Computed values

tetragonal Ga1 Pt2 Sc3 (space group P4/mmm) by LDA → cell volume per atom 17.1 Å^3/atom
trigonal C2 In2 La1 N1 (space group P3̄m1) by RPA@r²SCAN (remark: doubtful: it includes the strain energy of another functional's geometry) → E_form 0.66 eV/atom
cubic In3 Mg1 (space group Pm3̄m) by r2SCAN → resistivity ρ at 300 K 8.2 μΩ·cm
tetragonal Ga1 Si1 Sr1 Zn2 (space group I4mm), uniaxial ε_[100] = +2.4%, ε⊥ = 0 by MACE-MPA-0 (machine-learned potential) (remark: without LO-TO splitting) → highest-frequency Γ mode without LO–TO splitting 285 1/cm
trigonal Al1 As1 Ga5 Sb5 (space group P3m1) by MS0 → E_form -0.19 eV/atom
rhombohedral Al4C3 (space group R-3m), +2.25% shear strain between [1-100] and [0001] by M08-HX → computed energy band gap 4.55 eV; vs measured: unstrained Al4C3 (R-3m): band gap = 2.0 eV (approximate value)
cubic Al4 Bi3 Sb1 (space group P4̄3m) by HSE06 → elastic tensor component C44 35.94 GPa, Poisson's ratio (Voigt–Reuss–Hill average) 0.255, vL (polycrystal) 3.887 km s⁻¹, vt (polycrystal) 2.230 km s⁻¹, Debye temperature derived from elastic moduli 234.0 K
Pb2CdSn3S6 (space group C2/m) by PBEsol → lowest zone-center optical phonon frequency (negative if imaginary) 15.82 1/cm
orthorhombic strontium orthostannate (space group Cmce), -2% (100) biaxial strain by HSE06 → computed lowest direct band-gap energy E_dir 5.043 eV, strain energy Es 9.704 meV atom⁻¹, half-trace of the in-plane stress tensor (compression negative) -5.395 GPa; vs measured: unstrained Sr2SnO4 (Cmce): optical gap = 4.6 eV (roughly, at an unstated temperature, by optical absorption)
trigonal Fe5 Ge1 (space group P3̄m1) by PBEsol → electronic density of states near the Fermi level (within about 0.2 eV) 0.815 states/eV per atom, spin polarization near the Fermi level -22.59 %, GH 77.92 GPa, isotropic Young's modulus in the Voigt–Reuss–Hill (VRH) scheme 207.8 GPa, elastic tensor component C11 367.4 GPa, elastic tensor component C12 145.2 GPa
tetragonal Cs1 Fr2 H3 (space group I4/mmm) by TASK → reciprocal of the direction-averaged inverse hole effective mass 0.846 m0
rhombohedral Mg4 Te5 Zn1 (space group R3m) by r2SCAN → effective mass of electrons 0.19 m0
hexagonal Ge1 Sc2 (space group P6₃/mmc) by LDA → electronic density of states near the Fermi level (within about 0.2 eV) 1.389 states/eV per atom
monoclinic Al1 O8 Sc1 Ta2 (space group P2/m) by PBEsol → static k value 60.6
BaRh2O6 (space group P-31m) by LDA → E_form -1.61 eV/atom
orthorhombic N1 V4 (space group Cmmm) by PBEsol (remark: doubtful: it relaxed to a cell whose proportions differ from the given one's by over 8%) → lowest zone-center optical phonon frequency (negative if imaginary) 134.7 1/cm, electron-phonon coupling constant λ 0.260, 300 K electron mean free path 8.438 nm
trigonal C1 Si1 Sn6 (space group P3m1), +1.5% (0001) biaxial strain by r2SCAN → strain perpendicular to the (0001) plane -0.695 %
L21 MnCo₂Sb by r2SCAN → cell volume per atom 13.3 Å^3/atom
MgZnC2N4 (space group R-3m), 2 + 2 superlattice by r2SCAN → cell volume per atom 10.7 Å^3/atom
tetragonal Ga1 H5 K2 (space group P4/mmm) by PBEsol → E_form -0.14 eV/atom
monoclinic Cl1 I3 S4 Sb4 (space group Cm) by rVV10 → effective mass of electrons 0.39 m0
trigonal As2 Ca1 Mn2 (space group P3̄m1), +2% (0001) biaxial strain by r2SCAN (remark: not the ground state) → lowest zone-center optical phonon frequency (negative if imaginary) 90.13 1/cm
cubic Nb1 Rh4 Sc1 (space group F4̄3m) by PBEsol+SOC → electronic density of states near the Fermi level (within about 0.2 eV) 1.249 states/eV per atom
Li3Nb3Fe2OsSn3 (space group Imm2) by r2SCAN → E_form -0.19 eV/atom
hexagonal Ag1 Rb1 S4 Sc2 (space group P6̄m2), using the RbKSc₂S₄ cell parameters by PBEsol → lowest zone-center optical phonon frequency (negative if imaginary) -38.59 1/cm, average high-frequency dielectric constant 6.952, mean long-wavelength refractive index 2.637, double refraction (ne − no) -0.269
tetragonal Ta2 Ti1 (space group I4/mmm) by PBEsol → electronic density of states near the Fermi level (within about 0.2 eV) 1.810 states/eV per atom, Fermi-surface average of vF 3.416 10⁵ m/s, ħω_p (directional average) 6.638 eV, intraband plasma frequency ωp (E ∥ ab) 7.020 eV, Drude plasma energy ħω_p along the c axis 5.799 eV, bulk resistivity × MFP, directional mean 4.556 10⁻¹⁶ Ω m²
monoclinic Cl5 F3 Pd2 (space group Cm), -2.4% (001) biaxial strain by PBEsol → lowest zone-center optical phonon frequency (negative if imaginary) 46.87 1/cm
tetragonal Au1 Pt5 (space group P4/mmm) by PET-OMat-S (machine-learned potential) → cell volume per atom 16.0 Å^3/atom
tetragonal Cd2 Hg1 Mg1 Te4 (space group I4̄2m) by PBEsol → cell volume per atom 34.0 Å^3/atom
monoclinic Al2 As1 Bi3 Ga1 In1 (space group Pm) by PET-MAD-S 1.6 (machine-learned potential) → lowest zone-center optical phonon frequency (negative if imaginary) 27.85 1/cm
LaRh2Ge2 (space group I4/mmm) by PBEsol+DMFT → computed energy band gap 0.00 eV
cubic Cu1 Ru1 Zn2 (space group Fm3̄m) by PBEsol → lowest zone-center optical phonon frequency (negative if imaginary) 167.0 1/cm, electron-phonon coupling constant λ 0.126, 300 K electron mean free path 22.92 nm